Simulation summary

tetragonal ZrNi₄Au₄ (space group #139), using the ZrPd₄Au₄ cell parameters | r²SCAN | mean NN distance: 2.766 Å | mean distance d_avg of the 12 nearest atoms from the Ni site: 2.847 Å
AgSbTe2 (space group R-3m) | GGA-PBEsol | average volume per atom: 26.9 A^3/atom; vs experiment: AgSbTe2 (P4/mmm): volume 27.91 Å³/atom (293 K, diffraction)
tetragonal In₂GaPAs₂ (space group #119) | r²SCAN | aggregate shear-wave velocity VS: 2.628 km s⁻¹ | elastic-constant Debye temperature TD: 295.3 K
ferroelectric LiTaO₃ (space group #161), under uniaxial strain of +1% in the [1-100] direction | HSE06+BSE | electron–hole binding energy of the lowest direct excitonic state: 0.530 eV | real part of the complex refractive index at 589 nm with excitonic effects: 2.294; vs experiment: unstrained LiTaO3 (trigonal, R3c): refractive index 2.176 (at 633 nm)
Mn3AuN (space group P-4m2), +3% biaxial strain in the (110) plane | OFR2 | total magnetic moment per atom: 0.00 Bohr magnetons per atom
monoclinic NaZnI₃ (space group #12) | vdW-DF | average electron effective mass: 0.46 m0
tetragonal P₂O₂Se (space group #139) | GGA-PBEsol | near-Fermi-level density of states (DOS, window half-width ≈ 0.2 eV): 0.144 states/eV per atom
monoclinic Cu₂Ni₃Sn₂ (space group #8), +4.5% shear, axes [100] and [010] | r2SCAN+SOC | near-Fermi-level density of states (DOS, window half-width ≈ 0.2 eV): 0.611 states/eV per atom
TaNb3AsP3 (space group Cm), -3% biaxial strain in the (001) plane | r²SCAN | lattice constant a: 11.63 Å | lattice parameter b: 3.253 Å | unit cell dimension c: 6.913 Å | calculated density: 8.287 g cm⁻³ | mean NN distance: 2.507 Å | d_min(Ta–first shell): 2.492 Å
TiReSe4, sheet | rev-vdW-DF2 | work function: 5.33 eV
UCuP2 (space group I4/mmm) | HISS | calculated band gap: 0.00 eV
ZnInGaO4 (space group Imma) | GGA-PBEsol (remark: doubtful) | hole conductivity effective mass (directional harmonic mean): 1.410 m0
TaVMo (space group Imma) | r²SCAN | lattice constant a: 5.133 Å | lattice parameter b: 5.142 Å | unit cell dimension c: 7.237 Å | calculated density: 11.40 g cm⁻³ | mean NN distance: 2.709 Å | d_min(Mo–first shell): 2.564 Å
monoclinic C₆Cl₄O₆Ru₂ (space group #12), at 2 gigapascals | DD-RSH-CAM | calculated band gap: 5.81 eV
C18H15NO2 (space group P21), at 1.5 GPa | optB88-vdW | hole conductivity effective mass (directional harmonic mean): 4.315 m0
orthorhombic Cd₃MgS₂Te₂ (space group #25), (100) biaxial strain, ε = -0.8% | r²SCAN | average electron effective mass: 0.15 m0
Ta4NbW5 (space group P4/mmm) | PET-OMat-S (machine-learned potential) | single-crystal elastic constant C44: 56.35 GPa | Poisson's ratio from the Hill-averaged bulk and shear moduli: 0.375 | polycrystalline longitudinal sound velocity: 4.351 km s⁻¹ | aggregate shear-wave velocity VS: 1.944 km s⁻¹ | elastic-constant Debye temperature TD: 253.4 K
In6NSb2PAs2 (space group Cm) | HSE06 | near-Fermi-level density of states (DOS, window half-width ≈ 0.4 eV): 0.075 states/eV per atom
Sc5GaAs6 (space group P4/mmm) | r²SCAN | E_f: -1.30 eV per atom
tetragonal MgSn₅O₆ (space group #99), (001) biaxial strain, ε = +2% | r2SCAN+D3(BJ) | calculated minimum direct band gap: 1.708 eV
trigonal AlSiO₃ (space group #162), (0001) biaxial strain, ε = +1.5% | HSE06 | calculated minimum direct band gap: 6.859 eV | hole conductivity effective mass (directional harmonic mean): 0.791 m0 | strain energy Es: 6.212 meV per atom | average in-plane stress (σxx + σyy)/2 (tensile > 0): 6.312 GPa
trigonal Mg₈SSe₇ (space group #156), (0001) biaxial strain, ε = -1.5% | vdW-DF-C09 | hole conductivity effective mass (directional harmonic mean): 0.751 m0
tetragonal Ta₇VAu₄ (space group #107) | PET-OMat-S (machine-learned potential) | lowest optical phonon frequency at Γ (imaginary shown as negative): 51.09 cm^-1
rhombohedral BiSb₆As (space group #160) | HSE06 | calculated band gap: 0.00 eV